Computed values

1. Al4 As3 N1 (I4̄2m): DFT-PBEsol crystallographic density D_x 3.811 g/cm^3, mean distance to the closest neighbouring atom 2.137 Å, a 5.365 Å, c 10.49 Å, mean bond length between the N site and its 4 nearest neighbours 1.950 Å
2. Al4 Ni3 Pt1 (Im3̄m): DFT-PBEsol crystallographic density D_x 7.958 g/cm^3, mean distance to the closest neighbouring atom 2.532 Å, a 5.847 Å, average distance from Ni to its 8 nearest neighbors 2.532 Å, average distance from Pt to its 8 nearest neighbors 2.532 Å
3. B2 Os1 (P6₃/mmc): DFT-PBEsol crystallographic density D_x 13.04 g/cm^3, mean distance to the closest neighbouring atom 1.974 Å, a 2.921 Å, c 7.301 Å, mean bond length between the Os site and its 8 nearest neighbours 2.215 Å [experimental value: a = 2.916, c = 7.376 Å (powder X-ray diffraction); B2 Os1 (Pmmn): density = 12.828 g/cm³ (X-ray)]
4. Al1 Ga2 N1 P2 (I4̄m2): DFT-PBEsol crystallographic density D_x 3.956 g/cm^3, mean distance to the closest neighbouring atom 2.190 Å, a 3.642 Å, c 15.34 Å, mean bond length between the N site and its 4 nearest neighbours 2.068 Å
5. Mo1 V2 (Fd3̄m): DFT-PBEsol crystallographic density D_x 7.896 g/cm^3, mean distance to the closest neighbouring atom 2.591 Å, a 6.930 Å, mean bond length between the Mo site and its 16 nearest neighbours 2.905 Å
6. CaCu5-type YCu5 (P6/mmm): DFT-PBEsol crystallographic density D_x 7.862 g/cm^3, mean distance to the closest neighbouring atom 2.537 Å, a 4.963 Å, c 4.026 Å, mean bond length between the Y site and its 18 nearest neighbours 3.085 Å [experimental value: a = 5.005, c = 4.097 Å (diffraction)]
7. As1 In2 Sb1 (P4̄m2): DFT-PBEsol crystallographic density D_x 5.638 g/cm^3, mean distance to the closest neighbouring atom 2.703 Å, average distance from As to its 4 nearest neighbors 2.672 Å, average distance from Sb to its 4 nearest neighbors 2.794 Å
8. B2 ScCd: DFT-PBEsol crystallographic density D_x 6.171 g/cm^3, mean distance to the closest neighbouring atom 3.019 Å, a 3.486 Å, mean bond length between the Cd site and its 8 nearest neighbours 3.019 Å [experimental value: a = 3.513 Å (CsCl type, 298 K)]